Computed values

Within PBEsol+SOC, GeSnTe (space group P4/nmm, #129) is found to have a calculated band gap of 0.00 eV.
Within r²SCAN, Pb4SSr2Te5 (space group C2/m, #12) is found to have a calculated band gap of 1.53 eV.
Sn3PbCl4I4 (space group P1) was studied in HSE, where its calculated band gap equals 2.95 eV.
4H-CSi was studied in PBEsol+D3(BJ), where its calculated band gap equals 2.11 eV. When CSi (P63mc) is measured, the band gap is 3.2 eV (4H, indirect).
Within HLE17, Cd5Se3Te2 (space group Imm2) (+0.8% biaxial strain in the (010) plane) is found to have a calculated band gap of 1.25 eV. Experiment gives CdSe0.6Te0.4 (hexagonal, P63mc) a band gap of 1.55 eV (film, optical absorption).
InLaSnZn (space group Pmmm, #47) was studied in HISS+SOC, where its calculated band gap equals 0.00 eV.
Within HSE, CaHOF (space group R3m) is found to have a calculated band gap of 6.68 eV.
AgZnZr2 (space group P4/mmm, #123) was studied in rev-vdW-DF2, where its calculated band gap equals 0.00 eV.
Within HSE, Ru2Si3 (space group I4/mmm, #139) (constrained to the Ru2Al3 lattice) is found to have a calculated band gap of 0.00 eV. When unstrained Ru2Si3 (low-temperature, Pbcn) is measured, the band gap is 0.7 eV (thermal gap, approximate).
Within HISS, S4SeSn5 (space group I4/mmm, #139) (remark: doubtful: the k-points may have missed a band edge, or a crossing of bands) is found to have a calculated band gap of 0.15 eV. In experiments on SnS0.8Se0.2 (alloy, orthorhombic, Pnma), the smallest direct gap is 1.2 eV (film, UV-Vis transmission).
Ba2CaSr3F6 (space group C2/m) was studied in optPBE-vdW, where its calculated band gap equals 0.00 eV.
Within HSE, AlCuIrNi (space group F-43m, #216) is found to have a calculated band gap of 0.00 eV.
MoRh (space group P2/m) was studied in HISS, where its calculated band gap equals 0.00 eV. When MoRh (phase not stated) is measured, the band gap is 0 eV (a metal, no gap).
Within HISS, GaIn3Mg2O8 (space group R-3m, #166) (constrained to the Cd2In3GaO8 lattice) is found to have a calculated band gap of 4.06 eV.
Within HISS, Ag2MnSnSe4 (space group I-42m) is found to have a calculated band gap of 1.27 eV.
BePb3S4 (space group C2/m, #12) was studied in HSE, where its calculated band gap equals 1.88 eV.
Mg3ZnO4 (space group Pmmm) (+2.4% biaxial strain in the (001) plane) was studied in TASK, where its calculated band gap equals 4.78 eV.
Within HSE12s, Ca2STe (space group R3m) is found to have a calculated band gap of 2.11 eV.
MgO6SiY2 (space group I4/m, #87) was studied in HSE, where its calculated band gap equals 5.25 eV.
Within HSE12s, Ag2GeHgS3Te (space group Cm, #8) is found to have a calculated band gap of 0.92 eV.
Within HSE, Co2Si2Ti (space group I4/mmm, #139) (constrained to the Co2HfSi2 lattice) is found to have a calculated band gap of 0.00 eV.
Within HSE, Al2SeS (space group P2/m) is found to have a calculated band gap of 2.30 eV.
Within HSE, AuGaI4 (space group I-4, #82) is found to have a calculated band gap of 2.91 eV.
C2Cl4S2 (space group P2_1/c, #14) (under 1.5 GPa) was studied in evGW0@PBEsol, where its calculated band gap equals 5.22 eV.
Within GGA-PBEsol, Cu3NbS2Te2 (space group Cmm2, #35) is found to have a calculated band gap of 0.96 eV.
Within GW (G0W0 from r2SCAN), F6HgPd (space group R-3, #148) is found to have a calculated band gap of 4.01 eV.
Within HSE, AuCu4La (space group F-43m, #216) is found to have a calculated band gap of 0.00 eV.
Cd2MgSTe2 (space group I-4m2) was studied in GGA-PBEsol, where its calculated band gap equals 1.08 eV.
MoP4TaZr2 (space group Pmm2, #25) was studied in r²SCAN, where its calculated band gap equals 0.00 eV.
RbAsTe2 (space group R3m) was studied in evGW@r2SCAN, where its calculated band gap equals 1.44 eV.
Within GGA-PBEsol, NbP2Sb2Ti3 (space group P3m1, #156) (uniaxial strain ∥ [0001]: +3%) is found to have a calculated band gap of 0.00 eV.
BiF5Ge (space group C2/c, #15) was studied in HSE, where its calculated band gap equals 4.17 eV.